Calculated properties

Formula  Space group  System  experiment  Theory  Result
VSnS3Se  P3m1  -  -  PBE+D3(BJ)  atomic volume 20.5 Å^3/atom
ScSb3Se2Te4  Pm  -  -  PET-OMat-S+D3(BJ) (machine-learned potential)  formation energy -0.48 eV atom⁻¹
V2SnO6  R3m  -  -  PBE+U  formation energy -2.17 eV atom⁻¹
V6CoNi  Pm-3  +3% uniaxial strain along [001], other dimensions held  -  DFT-PBEsol  density of electronic states g(E) within roughly 0.2 eV on either side of the Fermi level 1.082 states/eV per atom; strain-induced change in total energy 12.97 meV per atom; σ_uniaxial (tensile > 0) 11.31 GPa
Li2F3  R-3c  -  -  DFT-PBEsol  atomic volume 9.4 Å^3/atom
TaS2  -  two-dimensional (2D) nanosheet, +1% biaxial strain in its plane  -  PBEsol+SOC  density of electronic states g(E) within roughly 0.2 eV on either side of the Fermi level 0.709 states/eV per atom; strain-induced change in total energy 2.878 meV per atom; average in-plane stress σ_2D (+ tensile, − compressive) 1.571 N/m
TiTaSi2  R-3m  -  -  DFT-PBEsol  formation energy -0.31 eV atom⁻¹
Ni2B  I4/mcm  -  volume 8.82 Å³/atom (diffraction)  DFT-PBE  atomic volume 8.8 Å^3/atom